Computed values

Formula; Symmetry; Case; experiment; Method; Remark; Result
CuAu-type InGaAs2; -; -; -; PBEsol; -; atomic volume 25.5 Å³ per atom
GdScO3; P3m1; -; -; PBE0; -; highest spin magnetic moment among all atomic sites 6.840 μB
IrPtGe2; Pmc21; -; -; PET-OMAD-S (machine-learned potential); -; atomic volume 15.7 Å³ per atom
monoclinic HfO2; P21/c; -; band gap = 5.7 eV (monoclinic); GW (G0W0 from PBE); -; calculated energy gap 5.50 eV
zinc blende GaAs; -; -; band gap = 1.43 eV (bulk); GW (G0W0 from PBE); -; calculated energy gap 0.57 eV
δ1-MoN; -; -; MoN (P63mc): volume = 10.01 Å³/atom (diffraction); PBEsol; -; atomic volume 9.9 Å³ per atom
3R-CuInO2; -; +1.6% biaxial strain parallel to (11-20); -; PBEsol; -; wavenumber of the lowest-lying optical phonon at the Brillouin zone centre (negative if imaginary) 123.9 cm⁻¹
CuCrWS4; P2/m; -; -; r2SCAN; -; total magnetic moment per atom 0.21 μ_B/atom
Al3NPAs; P3m1; -; -; PET-OMat-S (machine-learned potential); -; atomic volume 17.9 Å³ per atom
WTeO6; P4mm; -; -; PBE; -; average nearest-neighbor distance 1.874 angstrom
TiCl2; P-3m1; -; -; HSE06; doubtful; highest spin magnetic moment among all atomic sites 0.153 μB
GaS; -; sheet, +3% biaxial strain in its plane; -; r2SCAN; -; "ΔE vs. the undeformed cell 16.48 meV atom⁻¹; average in-plane stress σ2D (+ tensile, − compressive) 2.996 N/m"
GeTiSSe3; P3m1; pressurized to 3 GPa; -; PBE; -; density of states within about 0.2 eV of the Fermi energy 0.263 states/eV per atom
Cd4SSeTe2; Pm; at 1.5 GPa; -; PBE; -; atomic volume 30.7 Å³ per atom
Au2In3Bi; R3m; -; -; PET-OMAD-S (machine-learned potential); -; atomic volume 24.7 Å³ per atom
Ni3Ag2CuSn2; Pmm2; +2% biaxial strain parallel to (001); -; MACE-MPA-0 (machine-learned potential); doubtful: it relaxed to a cell whose proportions differ from the given one's by over 8%; "ΔE vs. the undeformed cell 0.775 meV atom⁻¹; half-trace of the in-plane stress tensor (compression negative) 0.371 GPa"
In2GaPAs2; P-4m2; -; -; PET-MAD-S 1.6+D3(BJ) (machine-learned potential); -; heat of formation -0.37 eV atom⁻¹
cubic CsPbBr3; Pm-3m; -; volume = 40.45 Å³/atom (diffraction); SevenNet-l3i5 (machine-learned potential); -; atomic volume 43.5 Å³ per atom
CdSnO3; Cm; -; -; r2SCAN; -; min. NN distance for Sn 1.983 angstrom
Ta2Nb3N5; C2/m; pressurized to 8 GPa; -; AM05; -; density of states within about 0.2 eV of the Fermi energy 0.384 states/eV per atom
double perovskite La2CrFeO6; R-3; +1.5% uniaxial strain along [1-100]; -; PBEsol; -; total magnetic moment per atom 0.20 μ_B/atom
YScBN3; Imm2; -; -; WC; doubtful; directional harmonic mean hole mass ⟨1/mh*⟩⁻¹ 0.686 m0
Sn2S3Se; Pmc21; uniaxially strained by -2% along [010]; -; PBE+D3(BJ); -; calculated minimum direct band gap 0.790 eV
TiSi3C4; P3m1; at 4.5 GPa; -; r2SCAN0; -; calculated energy gap 2.42 eV